{"formula": "Hg4MgSe4Te", "sg": "Imm2, #44", "xc": "HISS", "mean atomic volume [A^3/atom]": 30}
{"formula": "Y3Au2Zn", "sg": "P4/mmm, #123", "xc": "DFT-PBEsol", "remark": "without LO-TO splitting", "highest-frequency Γ mode without LO–TO splitting [cm^-1]": 166}
{"formula": "HfNb2Ru3", "sg": "P4/mmm, #123", "xc": "DFT-r2SCAN", "formation energy per atom [eV atom⁻¹]": -0.4}
{"formula": "Zn4SSe2Te", "sg": "Pmm2, #25", "xc": "DFT-r2SCAN", "lowest zone-center optical phonon frequency (negative if imaginary) [cm^-1]": 53.54}
{"formula": "MgLuNi2P2", "sg": "P-3m1, #164", "xc": "DFT-HSE06", "formation energy per atom [eV atom⁻¹]": -1.0}
{"formula": "Fr2RbBiH3F3", "sg": "Fmm2, #42", "xc": "HSE12", "mean atomic volume [A^3/atom]": 25}
{"formula": "WZrGe2", "sg": "P-6m2", "xc": "RPA@r²SCAN", "formation energy per atom [eV atom⁻¹]": -0.1}
{"formula": "PbP2O6", "sg": "C2/m, #12", "xc": "PBEsol+U", "mean atomic volume [A^3/atom]": 14, "measured": "PbP2O6 (P21/c): volume = 13.91 Å³/atom (diffraction)"}
{"formula": "chalcopyrite AgGaSe2", "sg": "I-42d", "xc": "DFT-r2SCAN", "mean atomic volume [A^3/atom]": 25, "measured": "volume = 24.42 Å³/atom (diffraction)"}
{"formula": "InGa3AsSb3", "sg": "Pm, #6", "xc": "DFT (LDA)", "remark": "doubtful: it includes the strain energy of another functional's geometry", "formation energy per atom [eV atom⁻¹]": -0.1}
{"formula": "BaLaIr2Ge6", "sg": "Amm2", "xc": "DFT-r2SCAN", "lowest zone-center optical phonon frequency (negative if imaginary) [cm^-1]": 78.41}
{"formula": "hexagonal VB2", "case": "+4.5% shear strain between [0001] and [1-100]", "xc": "LDA (VWN)", "electronic DOS in a window of about ±0.2 eV centered on the Fermi energy [states/eV per atom]": 0.410, "Fermi velocity averaged over the Fermi surface [10⁵ m/s]": 4.859}
{"formula": "CsK3Au2BiSb", "sg": "Pm", "xc": "M06-HF", "calculated band gap [eV]": 5.5}
{"formula": "NiAl4Sn", "sg": "P4/mmm", "xc": "DFT-r2SCAN", "lowest zone-center optical phonon frequency (negative if imaginary) [cm^-1]": 109.6}
{"formula": "Ca2Co4B4ON", "sg": "Cmmm, #65", "xc": "DFT-PBEsol", "longitudinal acoustic velocity (polycrystalline average) [km s⁻¹]": 7.845, "speed of sound (shear waves, polycrystal) [km s⁻¹]": 4.264, "Debye temperature from elastic constants [K]": 655.1}
{"formula": "TiRuSi", "sg": "P-62m, #189", "xc": "r²SCAN+rVV10", "electronic DOS in a window of about ±0.2 eV centered on the Fermi energy [states/eV per atom]": 0.570}
{"formula": "YLu3Zn2In2", "sg": "P-4m2, #115", "xc": "DFT-PBEsol", "formation energy per atom [eV atom⁻¹]": -0.4}
{"formula": "Ti2SiAsTe2", "sg": "P-4m2", "xc": "r²SCAN+D3(BJ)", "formation energy per atom [eV atom⁻¹]": -0.7}
{"formula": "TiRhCuSi2", "sg": "I-4m2, #119", "case": "on the lattice of ZrRhCuSi2", "xc": "DFT-HSE06", "electronic DOS in a window of about ±0.2 eV centered on the Fermi energy [states/eV per atom]": 0.399}
{"formula": "TaNb3VN5", "sg": "P3m1, #156", "xc": "DFT-PBEsol", "electronic DOS in a window of about ±0.2 eV centered on the Fermi energy [states/eV per atom]": 0.125, "Voigt–Reuss–Hill shear modulus [GPa]": 233.0, "Young's modulus E in the Hill approximation [GPa]": 569.6, "elastic stiffness constant C11 [GPa]": 612.3, "elastic stiffness constant C12 [GPa]": 215.6, "elastic stiffness constant C13 [GPa]": 150.2}
{"formula": "Pd7Fe", "sg": "Fm-3m, #225", "xc": "PBEsol+DMFT", "largest long-lived d-shell local moment in the paramagnetic state [μ_B]": 3.157, "maximum equal-time d-shell moment [μ_B]": 3.244}
{"formula": "Mo4ZnC2P", "sg": "P-6m2", "xc": "DFT-r2SCAN", "mean atomic volume [A^3/atom]": 13}
{"formula": "RbKLi2Se2", "sg": "P4mm", "xc": "DFT-PBEsol", "Debye temperature from elastic constants [K]": 240.1}
{"formula": "BaPdZnAs2", "sg": "I-4m2, #119", "xc": "DFT-HSE06", "remark": "doubtful: it includes the strain energy of another functional's geometry", "formation energy per atom [eV atom⁻¹]": -0.8}